Calculations on Ag3Bi3InSe8 [R-3m, rhombohedral] with r2SCAN+rVV10 yield a states at the Fermi level per eV per atom of its element (Ag 4d) of 0.19, a states at the Fermi level per eV per atom of its element (Bi 6s) of 0.12, a states at the Fermi level per eV per atom of its element (Bi 6p) of 0.051, a states at the Fermi level per eV per atom of its element (In 5s) of 0.008, a states at the Fermi level per eV per atom of its element (In 5p) of 0.012 and a states at the Fermi level per eV per atom of its element (Se 4p) of 0.37.
As measured, FeSi (FeSi type, P213) has a density of 6.171 g/cm³ (X-ray). As measured, FeSi (P213) has a shear modulus of 116.5 GPa (ultrasonic interferometry with synchrotron X-rays), a Young's modulus of 312 GPa (polycrystal, 273 K, flexural resonance) and a bulk modulus of 168.9 GPa (ultrasonic interferometry with synchrotron X-rays). With r2SCAN, we obtain for FeSi [C2/m] a shear modulus of 111 GPa, a Young's modulus of 276 GPa, a Poisson ratio of 0.25, a density of 6.31 g/cm³, a hydrostatic bulk modulus of 177 GPa and a universal anisotropy index of 1.2.
Calculations on Cs2KCa2Br7 [I4/mmm] with r2SCAN+rVV10 yield a volume of 37.9 Å³ per atom.
With r2SCAN, we obtain for YIrGaAl4 [P4/mmm] an electrons per atom (filled shells, Y 4d) of 2.6, a band centre from the Fermi level (filled shells, Y 4d) of -2.78 eV, an electrons per atom (filled shells, Ir 5d) of 8.2, a band centre from the Fermi level (filled shells, Ir 5d) of -3.95 eV, an electrons per atom (filled shells, Ga 4s) of 1.0 and a band centre from the Fermi level (filled shells, Ga 4s) of -6.62 eV.
Calculations on Tb2DyYN4 [P2/m, monoclinic] with r2SCAN yield a nearest neighbours (Dy–N) of 2.45 Å, a nearest neighbours (Y–N) of 2.45 Å and a nearest neighbours (Tb–N) of 2.46 Å.
With r2SCAN+rVV10, we obtain for TlGaSnSe3 [Cmcm, orthorhombic] an interband ε2 (0.5 eV) of 0.61, an interband ε2 (0.75 eV) of 3.8, an interband ε2 (1 eV) of 5.5, an interband ε2 (1.25 eV) of 4.8, an interband ε2 (1.5 eV) of 4.0 and an interband ε2 (2 eV) of 7.5.
With r2SCAN, we obtain for TcO3 [Pm-3m, cubic] a nearest neighbours (Tc–O) of 1.87 Å.
Calculations on Nb2Fe3Rh [P6_3/mmc, hexagonal] with r2SCAN yield a colour CIELAB (L*) of 82, a colour CIELAB (a*) of 1, a colour CIELAB (b*) of 2 and a colour CIELAB (C*) of 2.
Calculations on Sc2Cl3 [C2/m, monoclinic] with r2SCAN+rVV10 shifted to the HSE06 gap yield a refractive index at 589 nm (nearly perpendicular to the ab plane) of 1.50, a refractive index at 589 nm (along b) of 1.91 and a refractive index at 589 nm (at 6° from a) of 1.84.
With r2SCAN, we obtain for CaPtTeO6 [P312] a mean Bader charge (Ca) of 1.68 e, a mean Bader charge (Pt) of 1.65 e, a mean Bader charge (Te) of 3.35 e and a mean Bader charge (O) of -1.11 e.
With r2SCAN+U, we obtain for CuMoF6 [P-1, triclinic] an elastic constant (C24) of -5.1 GPa, an elastic constant (C25) of 4.6 GPa, an elastic constant (C26) of -0.4 GPa, an elastic constant (C34) of 12.9 GPa, an elastic constant (C35) of -9.3 GPa and an elastic constant (C36) of -8.2 GPa.
With r2SCAN, we obtain for Ca8PdSn2 [C2/m, monoclinic] a states at the Fermi level per eV per atom of its element (Ca 3d) of 0.28, a states at the Fermi level per eV per atom of its element (Pd 4d) of 0.086, a states at the Fermi level per eV per atom of its element (Sn 5s) of 0.005 and a states at the Fermi level per eV per atom of its element (Sn 5p) of 0.088.
With r2SCAN+rVV10, we obtain for CaLa2ScTe4 [P2/m, monoclinic] a resistivity times mean free path along worst axis of 22.4 ×10⁻¹⁶ Ω m².
Calculations on La5ON4 [Immm, orthorhombic] with r2SCAN yield an absorption of a small sphere in water (400 to 700 nm) of 8.5 μm²/μm³ and an absorption of a small sphere in water (700 to 1350 nm) of 20 μm²/μm³.
With r2SCAN, we obtain for V4Mo3Pt [P4/mmm, tetragonal] a bulk modulus of 244 GPa.
Calculations on AcIBrF [R3m, rhombohedral] with r2SCAN+rVV10 yield a hole mass (in the ab plane) of 1.3 m_e and a hole mass (along c) of 16 m_e.
With r2SCAN+U+rVV10, we obtain for K3Na3MnBr8 [R-3m] a mean spins with what they induce (Mn) of 5 μB.
Calculations on K3Y2PuS6 [C2/m, monoclinic] with r2SCAN+rVV10 yield an energy above hull of 1 meV/atom, a cohesive energy of 4.93 eV/atom, a density of 3.90 g/cm³ and a formation energy with spin-orbit coupling of -2.121 eV/atom.
With r2SCAN, we obtain for Na9AcSi4S12 [C2] a mean Bader charge (Na) of 0.87 e, a mean Bader charge (Ac) of 2.12 e, a mean Bader charge (Si) of 2.00 e and a mean Bader charge (S) of -1.49 e.
With r2SCAN, we obtain for LaNiAl4Ge2 [R-3m, rhombohedral] an absorption of a small sphere in water (400 to 700 nm) of 12 μm²/μm³ and an absorption of a small sphere in water (700 to 1350 nm) of 5.3 μm²/μm³.
Calculations on YSc2MgAu4 [R-3m, rhombohedral] with r2SCAN yield a nearest neighbours (Mg–Au) of 2.75 Å, a nearest neighbours (Sc–Au) of 2.86 Å and a nearest neighbours (Y–Au) of 3.04 Å.
With r2SCAN+rVV10 shifted to the HSE06 gap, we obtain for C2H7N7O [P2_1/c, monoclinic] a refractive index at long wavelengths of 1.69, an electronic permittivity of 2.84, a refractive index at 589 nm of 1.71, a birefringence at long wavelengths of 0.273, a birefringence at 589 nm of 0.291 and a Abbe number of 42.
Calculations on SrPdCuAl [R3m, rhombohedral] with r2SCAN yield a mean Bader basin volume (Sr) of 21.2 Å³, a mean Bader basin volume (Pd) of 30.4 Å³, a mean Bader basin volume (Cu) of 22.3 Å³ and a mean Bader basin volume (Al) of 13.6 Å³.
With r2SCAN+rVV10, we obtain for RbBa4P3O [I4/mcm, tetragonal] a formation energy of -1.52 eV per atom.
With r2SCAN, we obtain for Au7Sn3 [C2/m, monoclinic] a colour CIELAB (L*) of 89, a colour CIELAB (a*) of -1, a colour CIELAB (b*) of 3 and a colour CIELAB (C*) of 3.
Calculations on BiGeF7 [P2_1, monoclinic] with r2SCAN shifted to the HSE06 gap yield an onset of direct absorption at 1 per μm of 6.56 eV, a computed onset above band gap of 0.33 eV, an onset of direct absorption at 10 per μm of 7.01 eV, a direct absorption at 589 nm of 0.00 per μm and an efficiency of an ideal solar cell 0.5 μm thick by direct absorption of 0.0 %.
Calculations on La2Au5Al8Si2 [Cmmm, orthorhombic] with r2SCAN yield a permittivity at 633 nm (ε1) of -2.9 and a permittivity at 633 nm (ε2) of 9.4.
Calculations on BaAgAs [P6_3/mmc, hexagonal] with r2SCAN+rVV10 yield an elastic constant (C11) of 119 GPa, an elastic constant (C12) of 37.4 GPa, an elastic constant (C13) of 28.4 GPa, an elastic constant (C33) of 71.7 GPa and an elastic constant (C44) of 31.2 GPa.
Calculations on La2Pd [Pnma, orthorhombic] with r2SCAN yield an electrons per atom (filled shells, La 5d) of 2.2, a band centre from the Fermi level (filled shells, La 5d) of -1.49 eV, an electrons per atom (filled shells, La 4f) of 0.1, a band centre from the Fermi level (filled shells, La 4f) of -1.69 eV, an electrons per atom (filled shells, Pd 4d) of 9.1 and a band centre from the Fermi level (filled shells, Pd 4d) of -3.41 eV.
Calculations on Ta3V3Rh2 [Pmm2, orthorhombic] with r2SCAN yield a states at the Fermi level of 0.52 per eV per atom.
Calculations on MgTaNi2 [P4/mmm] with r2SCAN yield a formation energy of -0.14 eV per atom.
With r2SCAN, we obtain for VFe4Al3 [P4/mmm, tetragonal] a mean Bader basin volume (V) of 9.1 Å³, a mean Bader basin volume (Fe) of 16.7 Å³ and a mean Bader basin volume (Al) of 6.5 Å³.